DFT results

WTa3Se4Te4 (P3m1, #156) was studied in LDA, where its formation energy from the elements equals -0.5 eV/atom.
Within GGA-PBEsol, 2H-YCuO2 (P63/mmc) (-1.6% biaxial strain in the (10-10) plane) is found to have a wavenumber of the lowest-lying optical phonon at the Brillouin zone centre (negative if imaginary) of 23.51 cm-1, a lattice thermal conductivity at 300 K, averaged over x, y and z of 12.87 W/m-K, a lattice thermal conductivity perpendicular to the c axis at 300 K of 12.85 W/m-K, a lattice thermal conductivity in the c direction at 300 K of 12.91 W/m-K and an average κL at 300 K (isotopically pure) of 13.01 W/m-K.
ordered Sc0.5In0.25Al0.25N (P2/m, #10) was studied in PET-OMAD-S (machine-learned potential), where its shear modulus (VRH average) equals 120.5 GPa, its E_VRH equals 302.6 GPa, its Voigt-Reuss-Hill Poisson ratio ν_VRH equals 0.256, its longitudinal sound velocity vl (polycrystalline) equals 8.166 km s⁻¹, its polycrystalline shear wave velocity equals 4.676 km s⁻¹ and its θD from the mean sound velocity equals 698.8 K.
α-TiPt (+1% biaxial strain in the (001) plane) was studied in GGA-PBEsol, where its cell volume per atom equals 15 A^3/atom. Experiment gives unstrained TiPt (Pm-3m) a volume of 16.26 Å³/atom (diffraction).
B2NP (Pmn21, #31) was studied in MS2, where its calculated band gap equals 0.8 eV.
beta-CuAlO2 was studied in LDA (remark: doubtful: the gap is so narrow that the bands may be inverted), where its electron effective mass m* equals 0.57 m_0.
YTa3Al8 (R3m, #160) was studied in r²SCAN, where its average DOS within approximately ±0.4 eV of the Fermi level equals 0.448 states/eV per atom.
PtGe2 (Pnnm, #58) was studied in HSE12s, where its calculated band gap equals 0.0 eV. Measurements on it find a band gap of 0 eV (metallic, no gap).